{"formula": "monoclinic K2BiCPO7", "sg": "P21/m", "case": "under uniaxial strain of +3% in the [100] direction", "xc": "HSE06@PBE", "calculated Eg^dir [eV]": 5.421}
{"formula": "RbCaBr2I", "sg": "Pmma", "xc": "MACE-MPA-0 (machine-learned potential)", "remark": "without LO-TO splitting", "highest Γ-point phonon frequency [1/cm]": 188}
{"formula": "cubic CdIn2", "sg": "Fm-3m", "xc": "SevenNet-0 (machine-learned potential)", "GH [GPa]": 5.29, "Young's modulus E in the Hill approximation [GPa]": 15.19, "elastic constant C11 [GPa]": 42.73, "elastic constant C12 [GPa]": 37.10, "elastic constant C44 [GPa]": 8.07, "ν (Hill average)": 0.435}
{"formula": "Na2OsBr6", "sg": "Fm-3m", "xc": "DFT (PBEsol)", "magnetic moment per atom [μB/atom]": 0.22}
{"formula": "orthorhombic HfGeO4", "sg": "Pmmm", "case": "under 5 GPa", "xc": "DFT (r2SCAN)", "volume per atom [Å^3/atom]": 10.8, "experiment": "HfGeO4 (I41/a) at ambient pressure: volume = 10.34 Å³/atom (diffraction)"}
{"formula": "monoclinic Ge8S3Se2Te3", "sg": "C2/m", "xc": "DFT (r2SCAN)", "remark": "doubtful: the gap is so narrow that the bands may be inverted", "electron effective mass [mₑ]": 0.24}
{"formula": "rhombohedral CuTiO2", "sg": "R-3m", "xc": "DFT-LDA", "volume per atom [Å^3/atom]": 10.6}
{"formula": "B2 ErZn", "sg": "Pm-3m", "case": "+2% uniaxial strain along [110]", "xc": "DFT (PBEsol)", "ρ [g/cm3]": 8.860, "mean nearest-neighbour distance [Å]": 3.029, "shortest Er–neighbor distance in the first coordination shell [Å]": 3.029, "distance from erbium to the furthest atom in its first coordination sphere [Å]": 3.068, "average transverse strain [%]": -0.415}